Simulation summary

crystal & space group & system & expt. & functional & remark & result \\
\hline
In₄TeS₃ & Pm, No. 6 & - & - & HSE06 & - & E_form -0.5 eV atom⁻¹ \\
SnNiRhLaSb & P4/nmm, No. 129 & (100) surface plane, thickness t = 6.6 Å & - & r²SCAN & - & avg. NN distance r_NN 2.677 angstrom; film thickness (nucleus to nucleus) 4.742 angstrom; minimum nearest-neighbour distance 2.424 angstrom \\
Mo₂Ta₃ & I4/mmm, No. 139 & substitutional vanadium on the Mo site, 1/10 substitution & - & OFR2 & - & DOS near E_F (about ±0.4 eV) 0.956 states/eV per atom \\
FeCaO₂Cl & C2/m, No. 12 & - & volume 16.21 Å³/atom (diffraction) & r²SCAN & not the ground state & volume per atom 16 A^3/atom \\
La6RhZn2 & P-62m & neutral Zn vacancy, 27-atom cell & - & r²SCAN & - & mean outward NN displacement Δr around the defect 0.040 angstrom; maximum host-atom displacement Δr_max 0.327 angstrom \\
SnMg₂SiAs₄ & I-4, No. 82 & (100) surface plane, thickness t = 6.0 Å & - & HSE06 & - & IP 5.3 eV \\
post-perovskite MgGeO3 & Cmcm & Nb substituting for Ge, 1 in 6 & undoped MgGeO3 (Pbca): optical gap 5.68 eV (polycrystal, 295 K, diffuse reflectance) & TASK & - & theoretical maximum bandgap in the neighbourhood of the Fermi energy 2.778 eV; theoretical HOMO-LUMO gap 1.004 eV \\
MgTa2N4 & Cmcm & - & - & r²SCAN & - & a 3.016 angstrom; unit-cell parameter b 9.893 angstrom; length of lattice vector c 10.42 angstrom \\
BeO & P63/m & neutral He interstitial, 36-atom cell, Be-rich & - & GGA-PBEsol & - & formation enthalpy 0.3 eV \\
IrO₃ & R-3c, No. 167 & (11-20) surface plane, thickness t = 12.0 Å & - & MACE-MPA-0 (machine-learned potential) & - & surface energy per unit area 0.4 J/m^2 \\
SnInCu₂ & Pmmn, No. 59 & (100) surface plane, thickness t = 8.1 Å & - & HSE06 & - & E_vac − E_F 4.4 eV \\
Al₃MoTi₂ & - & (100) film, thickness: approx. 8 Å, indexing: ordered cell, substitution: Ge for outermost Al & - & vdW-DF-cx & - & DOS near E_F (about ±0.2 eV) 0.670 states/eV per atom \\